Simulation summary

Compound & Space group & System & Functional & Remark & Result & experiment \\
\hline
YSc$_5$N$_6$ & P$\bar{3}$m1 & - & DFT-r2SCAN & - & cell volume per atom 11.9 Å³/atom & - \\
ordered SrZr$_{0.5}$Ti$_{0.5}$N$_2$ & P4mm & cell parameters taken from Ba$_2$ZrTiN$_4$ & DFT-HSE06 & - & calculated minimum direct energy gap 2.072 eV & - \\
Mo$_2$NbSb & P4$_2$/mmc & - & SCAN & doubtful: it includes the strain energy of another functional's geometry & formation energy per atom -0.11 eV/atom & - \\
MoIrPt & I4mm & - & vdW-DF-cx & doubtful: it includes the strain energy of another functional's geometry & formation energy per atom -0.28 eV/atom & - \\
Rb2P3N3 & Fmmm & - & DFT (LDA) & doubtful: it relaxed to a cell whose proportions differ from the given one's by over 8% & cell volume per atom 21.7 Å³/atom & - \\
TiRh$_5$ & Cmmm & - & DFT-PBEsol & - & cell volume per atom 13.7 Å³/atom & - \\
Ge$_2$Bi$_2$S$_5$ & P$\bar{3}$m1 & - & r2SCAN+rVV10 & - & calculated minimum direct energy gap 0.789 eV & - \\
BeHg$_3$TeS$_3$ & R3m & -2.4% strain applied along the [1$\bar{1}$00] axis & DFT-PBEsol & - & energy difference ΔE with respect to the unstrained lattice 2.111 meV per atom; axial stress under uniaxial loading (tensile positive) -1.138 GPa & - \\
PtRh$_5$ & P$\bar{6}$2m & - & DFT-PBEsol & - & lowest optical phonon frequency at Γ (imaginary shown as negative) 131.7 cm^-1; basal-plane resistivity due to electron-phonon scattering at 300 K 13.49 μΩ-cm; c-axis electron-phonon resistivity at 300 K 8.725 μΩ-cm; electron-phonon coupling constant λ 0.534; electron mean free path λ (300 K) 4.176 nm & - \\
Ag$_{2}$Fe$_{2}$TeS$_{3}$ & C2, no. 5 & - & DFT-r2SCAN & not the ground state; doubtful & mass density 5.717 g/cc; mean distance to the closest neighbouring atom 2.241 Å; cell length a 11.20 Å; b-axis length 5.809 Å; length of lattice vector c 5.526 Å; cell angle beta (conventional cell) 117.0 deg & - \\
ordered Sn$_{0.125}$Si$_{0.875}$ & R3m & - & PET-MAD-S 1.6 (machine-learned potential) & - & lattice thermal conductivity at 300 K, averaged over x, y and z 46.55 W m⁻¹ K⁻¹; lattice thermal conductivity perpendicular to the c axis at 300 K 61.52 W m⁻¹ K⁻¹; κ$_{ph}$ ∥ c at 300 K 16.61 W m⁻¹ K⁻¹; average lattice thermal conductivity of the isotopically pure crystal at 300 K 50.89 W m⁻¹ K⁻¹ & - \\
ordered Ta$_{0.75}$Nb$_{0.25}$SbO & P1 & - & DFT-HSE06 & - & calculated energy gap 0.00 eV & - \\
Li$_4$AgAu$_3$S$_4$ & C2/m & - & rev-vdW-DF2 & doubtful: it includes the strain energy of another functional's geometry & energy of mixing ΔE$_{mix}$ (reference states: LiAgS and LiAuS, both in space group Cmme) -3.126 meV per atom & - \\
lanthanum tantalate & C2/c & - & DFT-PBEsol & - & maximum zone-centre vibrational frequency of the computational cell 784.5 cm^-1 & - \\
ScSb$_3$Se$_2$Te$_4$ & Pm & - & SevenNet-0+D3(BJ) (machine-learned potential) & - & formation energy per atom -0.51 eV/atom & - \\
K$_2$NaInBr$_4$ & P2/m & - & TPSSh & - & calculated minimum direct energy gap 3.845 eV & - \\
sodium hydride & R3m & - & BLYP & - & calculated minimum direct energy gap 3.785 eV & - \\
Al2Te5 & Cmc21 & - & r2SCAN+D3(BJ) & - & formation energy per atom -0.38 eV/atom & - \\
LiTa$_2$NbO$_8$ & Cm & - & DFT-PBEsol & doubtful & harmonic average of the effective mass of holes over crystal directions 3.692 mₑ & - \\
Nb & Im-3m & - & GFN1-xTB (tight binding) & - & cell volume per atom 19.1 Å³/atom & volume 18.07 Å³/atom (diffraction) \\
Hf2S2SeTe & P3m1 & - & r2SCAN+rVV10 & - & formation energy per atom -1.55 eV/atom & - \\
BaAu$_2$BP & I4mm & - & r2SCAN+D3(BJ)-ATM & - & electronic density of states near the Fermi level (within about 0.2 eV) 0.282 states/eV per atom & - \\
Nb$_2$MoSi$_6$ & C222 & - & DFT-PBEsol & - & formation energy per atom -0.63 eV/atom & - \\
AuCu$_4$Sn & F$\bar{4}$3m & - & PET-OMat-S (machine-learned potential) & - & lowest optical phonon frequency at Γ (imaginary shown as negative) 40.04 cm^-1 & - \\
Ga3AlAsSb3 & Cm & on the lattice of Ga3AlPSb3 & MACE-MPA-0 (machine-learned potential) & without LO-TO splitting & highest optical phonon frequency at Γ 318 cm^-1 & - \\
ordered Mg$_{0.5}$Hg$_{0.5}$SnAs$_{1.5}$P$_{0.5}$ & P1 & +1.5% (001) biaxial strain & DFT (LDA) & - & cell volume per atom 26.6 Å³/atom & - \\
TaTi$_2$SiC$_4$ & P3m1 & -2.4% strain applied along the [0001] axis & DFT-PBEsol & - & electronic density of states near the Fermi level (within about 0.2 eV) 0.266 states/eV per atom; energy difference ΔE with respect to the unstrained lattice 4.106 meV per atom; axial stress under uniaxial loading (tensile positive) -4.227 GPa & - \\
Y$_3$Sc$_2$AlN$_6$ & Cmmm & - & SG4 & - & cell volume per atom 12.5 Å³/atom & - \\
PbAl$_4$Sb$_4$S & R3m & - & DFT-PBEsol & - & electron effective mass 0.45 mₑ & - \\
CdBe$_3$S$_3$Se & Pmm2 & -3% strain applied along the [100] axis & DFT-PBEsol & - & calculated minimum direct energy gap 2.466 eV & - \\
In3GaAsSb3 & R3m & - & DFT-r2SCAN & without LO-TO splitting & highest optical phonon frequency at Γ 211 cm^-1 & - \\
Cs2Sn2Cl5I & Amm2 & +2% biaxial strain in the (001) plane, other dimensions held & M06-2X & - & calculated energy gap 4.41 eV & - \\